[hybrid DFT (HSE06)] Cu2HfTe3 [#12], -1.2% [100] uniaxial strain: theoretical lowest direct bandgap = 0.928 eV, energy relative to the unstrained structure = 1.040 meV/atom, stress along the uniaxial loading direction (positive for tension) = -0.921 GPa
[MS0] MgNiGa [#107]: theoretical bandgap = 0.00 eV
[MACE-MPA-0 (machine-learned potential)] TiCo [Pnma]: formation energy per atom = -0.35 eV atom⁻¹ [experiment: TiCo (Pm-3m): formation enthalpy -82.6 kJ/mol (298 K, direct synthesis calorimetry)]
[BEEF-vdW] Co3Ni2Cu [P4mm]: formation energy per atom = 0.06 eV atom⁻¹
[DFT (r2SCAN)] SrCaPd8Sn4 [#97]: crystallographic density Dx = 8.624 g/cm^3, average nearest-neighbour interatomic distance = 2.768 Å, cell parameter a = 8.106 Å, unit cell dimension c = 8.521 Å, ⟨dNN⟩ (Pd site, 11-fold coordination) = 2.915 Å
[WC] In2Ga2Al3P7 [#160]: harmonic mean of the directional hole effective masses = 0.283 mₑ
[optB88-vdW] Mn2Ni4SiGe [P4/mmm]: D(E) averaged from about 0.2 eV below to about 0.2 eV above EF = 0.739 states/eV per atom, spin polarization near the Fermi level = -31.70 %, maximum local spin moment = 3.174 μ_B
[DFT (r2SCAN)] layered perovskite Sr2MoO4, +2% [001] uniaxial strain: cell parameter a = 3.882 Å, unit cell dimension c = 13.22 Å, crystallographic density Dx = 5.585 g/cm^3, average nearest-neighbour interatomic distance = 2.155 Å, smallest first-neighbour distance of molybdenum = 1.941 Å, longest Mo–neighbour distance in the first coordination sphere = 2.144 Å [experiment: unstrained Sr2MoO4 (K2MgF4 type, I4/mmm): a = 3.92, c = 12.84 Å]